## Pd$_3$AuBi$_2$Sb$_6$ [R$\bar{3}$], (0001) surface, 11.1 Å thick
PBEsol results
density of electronic states g(E) within roughly 0.2 eV on either side of the Fermi level: 0.479 states/eV per atom

## HfTaGe [Pnma]
BEEF-vdW results
formation energy per atom: -0.54 eV/atom

## NbV$_5$C$_4$ [P4/m]
PBEsol results
V/N: 9.6 Å3/atom

## ordered In$_{0.5}$Ga$_{0.5}$P [R$\bar{3}$m], (11$\bar{2}$0) surface, 6.0 Å thick
PBEsol results
remark: doubtful: the gap is so narrow that the bands may be crossed or inverted
computed smallest valence-to-conduction band gap at the same k-point: 0.089 eV
observed: bulk In0.5Ga0.5P (alloy, F-43m): band gap 1.9 eV (295 K)